First-principles data

diamond cubic silicon (Fd-3m) by DFT-PBE => theoretical band gap E_g 0.6 eV [observed: band gap 1.1 eV (bulk)]
rhombohedral Cs4BiVCl12 (R-3m) by DFT-PBE (remark: doubtful) => electronic density of states near the Fermi level (within about 0.4 eV) 0.372 states/eV per atom
tetragonal Rb2CaH2Cl2 (P4/mmm) by r2SCAN+D3(BJ) (remark: doubtful: it includes the strain energy of another functional's geometry) => formation energy -1.5 eV/atom
trigonal Si3C2Ge (P3m1), at 3 gigapascals by LAK => electronic density of states near the Fermi level (within about 0.4 eV) 0.189 states/eV per atom
NiTi austenite by DFT-PBE => electronic density of states near the Fermi level (within about 0.2 eV) 1.389 states/eV per atom, average electron speed at the Fermi level 3.387 10⁵ m/s
rhombohedral MgAl2S2Se2 (R-3m), biaxial ε_∥ = -1.6%, (0001) plane by MACE-MPA-0+D3(BJ) (machine-learned potential) => strain energy E_s 4.397 meV atom⁻¹, mean in-plane stress σ_∥ (positive = tensile) -2.036 GPa
rhombohedral Ni2VTeO6 (R3) by PBE+U => formation energy -1.6 eV/atom
rhombohedral In3Ga2P2As3 (R3m), biaxial ε_∥ = +0.5%, (0001) plane by DFT-r2SCAN => a 4.155 Å, lattice constant c 50.77 Å, volumetric mass density 5.059 g/cm3, mean nearest-neighbour distance 2.501 Å, shortest Ga–neighbor distance in the first coordination shell 2.445 Å, maximum distance from Ga to its first-shell neighbors 2.518 Å
cubic Li3Pb (Fm-3m) by DFT-PBEsol => bulk modulus 27 GPa
MnFe2 (Fmmm), -0.8% biaxial strain in the (010) plane by DFT-PBE => magnetization M 1.7 Bohr magnetons per atom
trigonal Pb2HgS3 (P3m1) by DFT-PBEsol => electron effective mass m* 0.12 m_0
MnI2, sheet, on the lattice of CrI2 by DFT-PBE => largest local magnetic moment (spin contribution) 4.453 μB
MgZn3O4 (Cm), +1.2% biaxial strain in the (100) plane by DFT-PBEsol => a 11.70 Å, b lattice parameter 3.289 Å, lattice constant c 5.668 Å, volumetric mass density 4.950 g/cm3, mean nearest-neighbour distance 1.975 Å, shortest Zn–neighbor distance in the first coordination shell 1.968 Å
hexagonal HfNbN2 (P-6m2) by SevenNet-0 (machine-learned potential) => Hill-averaged shear modulus G_H 95.70 GPa, Young's modulus E in the Hill approximation 258.8 GPa, single-crystal elastic constant C11 368.6 GPa, single-crystal elastic constant C12 231.4 GPa, single-crystal elastic constant C13 231.6 GPa, single-crystal elastic constant C33 541.4 GPa
hexagonal RhCu (P6_3/mmc), lattice fixed to that of CoCu by DFT-PBE (remark: doubtful) => electronic density of states near the Fermi level (within about 0.2 eV) 1.212 states/eV per atom
monoclinic Ge2Sb2Se5 (Cm) by DFT (LDA) => cell volume per atom 25 A^3/atom
rhombohedral PtTe (R-3m), biaxial ε_∥ = +0.5%, (0001) plane by DFT-r2SCAN => theoretical band gap E_g 0.0 eV [observed: unstrained PtTe (R-3m): band gap 0 eV (a metal, no gap)]
NaSrTa2O6 (Cmmm), -2% biaxial strain in the (001) plane by DFT (LDA) => a 7.679 Å, b lattice parameter 7.702 Å, lattice constant c 4.025 Å, volumetric mass density 7.931 g/cm3, mean nearest-neighbour distance 2.085 Å, shortest O–neighbor distance in the first coordination shell 1.965 Å
orthorhombic WMo2ReSe8 (Pmm2) by DFT (LDA) => electronic density of states near the Fermi level (within about 0.4 eV) 0.224 states/eV per atom
tetragonal Ti3Ta2Rh4Cu (P4mm) by MACE-MPA-0 (machine-learned potential) => lowest optical-branch frequency at the BZ center (negative for an imaginary mode) 43.96 cm⁻¹
TiBiFe2O6 (R3) by DFT-PBE (remark: not the ground state) => formation energy -1.6 eV/atom
tetragonal BaSr2Nb3O9 (P4/mmm) by DFT-r2SCAN => cell volume per atom 13 A^3/atom
orthorhombic Ge2C (Imma) by DFT-PBE => cell volume per atom 16 A^3/atom
BScN2 (P-4m2) by DFT-PBEsol (remark: without LO-TO splitting) => ω_max(Γ) 785 cm⁻¹
WMoS2Se2 (Pm), +3% biaxial strain in the (001) plane by DFT-r2SCAN => harmonic mean of the directional hole effective masses 0.662 m_0
hexagonal CaLi9Co2 (P6/mmm) by PET-OMat-S (machine-learned potential) => single-crystal elastic constant C44 5.83 GPa, polycrystalline Poisson's ratio ν (Hill average) 0.298, longitudinal wave velocity of the polycrystalline aggregate 4.301 km s⁻¹, aggregate shear-wave velocity V_S 2.307 km s⁻¹, Debye temperature derived from elastic moduli 294.4 K
cubic Mo6CoAg (Pm-3) by SevenNet-l3i5 (machine-learned potential) => cell volume per atom 15 A^3/atom
YGaAlN3 (P1) by DFT-PBEsol => harmonic mean of the directional hole effective masses 1.254 m_0, total energy with respect to the Cc-ordered phase 0.612 meV atom⁻¹
In2GaAlO6 (R3), +1% biaxial strain in the (11-20) plane by SevenNet-l3i5 (machine-learned potential) => strain energy E_s 2.011 meV atom⁻¹, mean in-plane stress σ_∥ (positive = tensile) 2.833 GPa
trigonal zirconium ditelluride (P-3m1) by DFT (LDA) => cell volume per atom 28 A^3/atom
trigonal Pb6O (P-31c), biaxial ε_∥ = -3%, (0001) plane by MACE-MPA-0 (machine-learned potential) => cell volume per atom 27 A^3/atom
trigonal InAl2N3 (P3m1) by MACE-MPA-0 (machine-learned potential) => Hill-averaged shear modulus G_H 87.03 GPa, Young's modulus E in the Hill approximation 224.3 GPa, single-crystal elastic constant C11 317.3 GPa, single-crystal elastic constant C12 112.0 GPa, single-crystal elastic constant C13 89.83 GPa, single-crystal elastic constant C33 375.8 GPa